Computed values

1. MgHgIn (P4mm), wavelength: 250, thickness: 10: GGA-PBEsol C* value in CIELAB colour space 1, fraction of incident solar radiation absorbed by a flat surface 11 %, visible light transmittance of a film 10 nm thick 18 %, width of the hyperbolic energy window 0.00 eV, polarised reflectance contrast ΔR at 250 nm 0 points
2. Ag2SiAs2 (I-42d): r²SCAN cell volume per atom 20.6 Å³/atom
3. CsK2P11 (R32): HSE calculated min. direct gap 2.77 eV
4. orthorhombic CsCa(N$_{3}$)Cl$_{2}$ (Pnma, #62): r²SCAN magnetization M 0.00 μB per atom
5. tetragonal LiCePO (P4/nmm, #129): r²SCAN density 4.99 g/cc, energy above the convex hull of competing phases 38 meV/atom, E$_{coh}$ per atom 5.08 eV/atom
6. AuSiP (P63mc): r2SCAN+rVV10 density 7.07 g/cc, energy above the convex hull of competing phases -89 meV/atom, E$_{coh}$ per atom 4.26 eV/atom
7. monoclinic CsClF$_{4}$ (C2/m, #12): HSE calculated E$_{g}$ 5.98 eV
8. monoclinic Mn$_{3}$As$_{2}$ (P2$_{1}$/m, #11): r2SCAN+rVV10 magnetization M 0.00 μB per atom [experiment: Mn3As2 (C2/m): net moment 0.198 μB/atom (in a field of 10 kOe, at a low temperature, by magnetometry, on a powder)]
9. monoclinic Rb$_{3}$TaO$_{4}$ (Cm, #8): r²SCAN cell volume per atom 24.1 Å³/atom
10. triclinic MgNbC$_{2}$O$_{5}$ (P$\bar{1}$, #2): r²SCAN electronic dielectric constant 3.63
11. monoclinic PbReO$_{4}$Cl (Cm, #8): r2SCAN, static, by perturbation theory powder average of the second-order non-linear coefficient d at zero frequency 7.24 pm/V, largest zero-frequency second-harmonic coefficient d for co-polarized fields 11.99 pm/V
12. orthorhombic BaSiN$_{2}$ (Cmce, #64): r2SCAN+rVV10 formation enthalpy -1.45 eV/atom